Simulation summary

AlFeSb (#156) by r²SCAN+rVV10 → volume 18.1 Å³/atom
BaCNi (#164) by r²SCAN → volume 20.6 Å³/atom
Au2O4Sr3 (#62) by r²SCAN → volume 18.7 Å³/atom
MnPO4 (manganese(III) orthophosphate) (#62) by r²SCAN → volume 11.5 Å³/atom
Ni2O6RuSn (#2) by r²SCAN+U+rVV10 → volume 10.6 Å³/atom
HfPtGe (Pnma) by r²SCAN+D4 → volume 16.7 Å³/atom
Nb3O10Tc (#12) by r²SCAN → volume 14.0 Å³/atom
C2Hf2NTa (#156) by r²SCAN → volume 11.8 Å³/atom
CuNbO3 (#12) by r²SCAN+rVV10 → volume 13.3 Å³/atom [measured: volume 13.54 Å³/atom (diffraction)]
Bi2Se6Te (#4) by r²SCAN+rVV10 → volume 30.0 Å³/atom
NSeTa (#59) by B3LYP → volume 31.2 Å³/atom
Cu6MgNa10O12 (#8) by r²SCAN+U → volume 12.3 Å³/atom